DFT results

Experiment gives GaN (P63mc) an ionisation energy of 7.5 eV (p-type; sum of electron affinity and band gap). PW91 predicts that the (101̄0) face of wurtzite gallium nitride (11.2 Å thick) has an ionization potential (IP) of 5.8 eV.

GGA-PBE gives HfWN₂ (P6̄m2) a length of lattice vector a of 2.965 Å and a unit-cell edge length c of 5.754 Å.

r²SCAN gives the (110) face of BaFe₂S₃ (Cmcm) (6.8 Å thick) an E_vac − E_F of 3.6 eV.

optB88-vdW predicts that Sn₃SiGe₂O₁₂ (P2) has an electron effective mass m* of 0.44 m₀.

In experiments on bulk MgSe (zincblende, F-43m), the band gap is 4.0 eV. HSE06@PBE predicts that the (001) face of rock-salt magnesium selenide (8.2 Å thick) has a calculated band gap of 2.8 eV.

PBE+D3(BJ) gives neutral selenium on the molybdenum site in TaMoSe₄ (P6̄m2) (24 atoms per supercell) an average outward breathing displacement of the defect's nearest neighbours of 0.099 Å and a largest atomic shift in the host crystal of 0.163 Å.

GGA-PBEsol gives the (100) face of lithium thiophosphate (I4̄2m) (5.5 Å thick) a surface energy γ of 0.5 J/m2.

PBEsol+D3 predicts that the (100) face of Al₂Cu (C2/m) (13.4 Å thick) (remark: doubtful: it includes the strain energy of another functional's geometry) has a surface energy γ of 1.4 J/m2.

GGA-PBE gives the (112̄0) face of ordered AlP₀.₇₅As₀.₂₅ (R3m) (9.8 Å thick) a nearest-neighbor distance averaged over all atoms of 2.368 Å, a geometric slab thickness excluding atomic radii of 8.581 Å and a separation of the closest pair of atoms of 2.327 Å.

As measured, Pr2InGe2 (P4/mbm) has a = 7.532, c = 4.347 Å (diffraction). GGA-PBEsol predicts that Pr₂InGe₂ (P4/mbm) has a length of lattice vector a of 7.320 Å, a unit-cell edge length c of 4.376 Å, a density ρ of 7.675 g cm⁻³, a nearest-neighbor distance averaged over all atoms of 2.798 Å and a mean separation ⟨d⟩ between indium and its 4 closest neighbors of 2.909 Å.

In the lab, SiO2 (quartz, P3121) shows a mean surface energy of 0.78 J/m² (powder). PET-MAD-S 1.6 (machine-learned potential) gives the (0001) face of alpha-quartz silica (P3₁21) (9.1 Å thick) a surface energy γ of 2.5 J/m2.

GGA-PBEsol gives a substitutional titanium impurity at the scandium site in MgCu2-type ScNi₂ (site fraction 1/8) a DOS within ~0.4 eV of E_F of 0.865 states/eV per atom.

GGA-PBE predicts that a neutral missing phosphorus atom (site 5 of 6) in Ga₅AlP₆ (P3m1) (48-atom supercell, referenced to the pure elements) (remark: doubtful) has a formation enthalpy of 3.1 eV.

GGA-PBE gives SiGeN2O (P21) an E_mix (ref. Si₂N₂O and Ge₂N₂O, both Cmc21) of 3.406 meV/atom.

GGA-PBE gives CdZn₃SeSTe₂ (Cm) (remark: doubtful) an orientationally averaged electronic relative permittivity ε_r,∞ of 8.185.

PBE+D3(BJ) predicts that a nanosheet of ordered As₂Te₁.₅Se₁.₅ (remark: doubtful) has an E_vac − E_CBM of 3.3 eV.

r2SCAN+rVV10 gives the (101̄0) face of MoIr (R3̄m) (4.7 Å thick) (remark: doubtful: it includes the strain energy of another functional's geometry) a surface energy γ of 3.1 J/m2.

GGA-PBE predicts that the (110) face of MnFeNi₂ (Pmmm) (6.3 Å thick) has an E_vac − E_F of 4.6 eV.

AM05 predicts that a neutral missing silicon atom (site 2 of 3) in ordered Si₀.₅Ge₀.₁₂₅Sn₀.₃₇₅ (P2) (32-atom supercell, referenced to the pure elements) (remark: doubtful: it includes the strain energy of another functional's geometry) has a formation enthalpy of 1.5 eV.

GGA-PBEsol predicts that ordered Ba₀.₅Sr₀.₅F₂ (R3̄m) has a calculated band gap of 6.7 eV.

GGA-PBE gives cupric oxide (P4₂/mmc) a DOS within ~0.4 eV of E_F of 0.586 states/eV per atom.

r²SCAN predicts that the (001) surface of C54 TiGe2 (Fddd) (8.7 Å film) has an E_vac − E_F of 4.2 eV.

GGA-PBEsol gives a neutral missing tantalum atom in ordered Ta₀.₅Nb₀.₅C (R3̄m) (28-atom supercell, referenced to the pure elements) a formation enthalpy of 4.6 eV.

GGA-PBE predicts that LaNi2Pt3 (Cmmm) has a density ρ of 13.48 g cm⁻³, a nearest-neighbor distance averaged over all atoms of 2.669 Å, a length of lattice vector a of 5.138 Å, a b of 9.463 Å, a unit-cell edge length c of 4.262 Å and a mean separation ⟨d⟩ between nickel and its 6 closest neighbors of 2.574 Å.